{"formula": "rhombohedral lanthanum aluminate", "case": "fixed DyAlO₃ cell", "xc": "HSE", "calculated minimum direct energy gap [eV]": 5.414, "observed": "unstrained LaAlO3 (perovskite, R-3c): band gap = 5.6 eV"}
{"formula": "GaScO₃", "sg": "R32", "xc": "GGA-PBEsol", "calculated bandgap [eV]": 3.89}
{"formula": "HfSnSiO₆", "sg": "P2", "case": "under uniaxial strain of +3% in the [010] direction", "xc": "HSE06@PBE", "calculated bandgap [eV]": 5.30}
{"formula": "Ti2Ta2NbVC6", "sg": "Amm2", "case": "-3% uniaxial strain along [001]", "xc": "CHGNet 0.3.0 (machine-learned potential)", "elastic strain energy [meV per atom]": 8.396, "uniaxial stress σ (positive in tension) [GPa]": -9.111}
{"formula": "cubic dititanium carbide", "case": "under biaxial strain of +1% in the (001) plane", "xc": "GGA-PBEsol", "cell volume per atom [A^3/atom]": 13.1}
{"formula": "Rh₂CuN₂Cl₂", "sg": "R3m", "case": "under biaxial strain of +1.5% in the (112̄0) plane", "xc": "GGA-PBEsol", "relative change in the (112̄0) interplanar spacing [%]": -1.380}
{"formula": "VSSe", "case": "sheet, +0.5% biaxial strain in its plane", "xc": "HSE", "calculated bandgap [eV]": 0.89}
{"formula": "Y3InN4", "sg": "R-3m", "xc": "r2SCAN0", "calculated minimum direct energy gap [eV]": 3.486}
{"formula": "ordered Mg₀.₅Zn₀.₅O", "sg": "R3̄m", "case": "under biaxial strain of -1.5% in the (0001) plane", "xc": "DFT-LDA", "cell length a [angstrom]": 2.929, "unit-cell parameter c [angstrom]": 14.59, "mass density [g/cm³]": 5.593, "average nearest-neighbor distance [angstrom]": 2.072, "minimum first-shell distance around Zn [angstrom]": 2.104, "longest Zn bond length in the first coordination shell [angstrom]": 2.104}
{"formula": "AgCs₂AsBr₆", "sg": "P4/mmm", "xc": "PET-MAD-S 1.6 (machine-learned potential)", "elastic constant C44 [GPa]": 9.59}
{"formula": "GeWSe₄", "sg": "P2/m", "case": "fixed SnWSe₄ cell", "xc": "vdW-DF", "density of states N(E) averaged over approximately E_F ± 0.2 eV [states/eV per atom]": 0.352}
{"formula": "TaWS4", "sg": "P2/m", "xc": "PBE+D3(BJ)", "mass density [g/cm³]": 7.682, "average nearest-neighbor distance [angstrom]": 2.433, "cell length a [angstrom]": 5.632, "cell parameter along the b axis [angstrom]": 3.259, "unit-cell parameter c [angstrom]": 5.806, "cell angle beta (conventional cell) [deg]": 90.26}
{"formula": "aluminum antimonide (AlSb)", "case": "under biaxial strain of +3% in the (111) plane", "xc": "GGA-PBEsol", "remark": "without LO-TO splitting", "highest-frequency Γ mode without LO–TO splitting [cm⁻¹]": 304, "observed": "unstrained AlSb (F-43m): highest zone-centre phonon = 319 cm⁻¹ (infrared reststrahlen reflectivity)"}
{"formula": "GeSc₂SeTe₃", "sg": "Imm2", "case": "+3% axial strain along [010] at fixed cross-section", "xc": "DFT-LDA", "average nearest-neighbor distance [angstrom]": 2.733, "minimum first-shell distance around Ge [angstrom]": 2.593, "longest Ge bond length in the first coordination shell [angstrom]": 3.058}
{"formula": "TiSc₃O₆", "sg": "P6̄2m", "xc": "GGA-PBEsol", "cell volume per atom [A^3/atom]": 13.9}
{"formula": "CrTiN", "sg": "Cmmm", "xc": "GGA-PBE", "density of states N(E) averaged over approximately E_F ± 0.2 eV [states/eV per atom]": 0.908}